Calculated properties

r²SCAN gives hexagonal N3NbTa2 (space group P-62m) a formation energy of -1.4 eV/atom.
r²SCAN gives trigonal Ge2SbScTe5 (space group P3m1) (remark: doubtful: it includes the strain energy of another functional's geometry) a formation energy of -0.4 eV/atom.
GGA-PBEsol gives monoclinic ordered PtGe0.25Si0.75 (space group Pm) a formation energy of -0.7 eV/atom.
LDA predicts that tetragonal Cs2GaInSe4 (space group I-42m) has a formation energy of -0.9 eV/atom.
SevenNet-l3i5 (machine-learned potential) predicts that trigonal GeO8SiSn4 (space group P3m1) has a formation energy of -1.4 eV/atom.
GGA-PBEsol predicts that trigonal HfLaO6Ta (space group P312) (remark: doubtful: it includes the strain energy of another functional's geometry) has a formation energy of -3.4 eV/atom.
MACE-MPA-0 (machine-learned potential) gives tetragonal BiCuO2 (space group P4mm) a formation energy of -0.9 eV/atom.
r²SCAN gives hexagonal CoSi (cobalt monosilicide) (space group P6_3/mmc) (started as wurtzite) a formation energy of 0.2 eV/atom. Experiment gives CoSi (P213) a formation enthalpy of -100 kJ/mol (298 K).
GGA-PBEsol gives rutile hafnium dioxide a formation energy of -3.6 eV/atom. Measurements on HfO2 (monoclinic, P21/c) find a formation enthalpy of -1144.7 kJ/mol (298 K).
LDA predicts that orthorhombic HfO8Ti2Zr (space group Cmm2) (remark: doubtful: it includes the strain energy of another functional's geometry) has a formation energy of -3.6 eV/atom.
PBE+U predicts that tetragonal CoF6Y (space group P4_2/mcm) has a formation energy of -3.3 eV/atom.
LDA predicts that monoclinic MoSeTe3W (space group Pm) (remark: doubtful: it includes the strain energy of another functional's geometry) has a formation energy of -0.3 eV/atom.
GGA-PBEsol predicts that monoclinic CGe3 (space group P2_1/m) has a formation energy of 0.8 eV/atom.
optB88-vdW gives γ-LiO5V2 (remark: doubtful: it includes the strain energy of another functional's geometry) a formation energy of -2.8 eV/atom.
LDA predicts that orthorhombic ordered WSe0.5Te1.5 (space group Imm2) (Imm2 order with 36% unlike pairs) has a formation energy of -0.1 eV/atom.
SevenNet-0 (machine-learned potential) predicts that Pb4C3Ge (space group R3m) (remark: doubtful: it includes the strain energy of another functional's geometry) has a formation energy of 1.3 eV/atom.
vdW-DF-cx gives tetragonal CuN2RbV (space group P-4m2) a formation energy of -0.5 eV/atom.
SevenNet-l3i5+D3(BJ) (machine-learned potential) predicts that trigonal AgLaOSe (space group P3m1) has a formation energy of -1.7 eV/atom.
GGA-PBE predicts that trigonal BeCdSeTe (space group P3m1) (remark: doubtful: it includes the strain energy of another functional's geometry) has a formation energy of -0.3 eV/atom.
WC gives monoclinic C4Nb2TaTi (space group P2/m) (remark: doubtful: it includes the strain energy of another functional's geometry) a formation energy of -0.8 eV/atom.
GGA-PBE predicts that monoclinic GeSb4Si2 (space group P2_1/m) has a formation energy of 0.3 eV/atom.
PET-OMAD-S (machine-learned potential) gives orthorhombic AlB5P6 (space group Amm2) (remark: doubtful: it includes the strain energy of another functional's geometry) a formation energy of 0.2 eV/atom.
rev-vdW-DF2 gives Ni2Sb2S3Se3 (space group R3) a formation energy of -0.2 eV/atom.
r²SCAN predicts that rock-salt CsH (space group Fm-3m) has a formation energy of -0.3 eV/atom. In experiments on CsH (Fm-3m), the formation enthalpy is -54.2 kJ/mol, or -0.281 eV per atom (at 298 K, from a table of recommended values).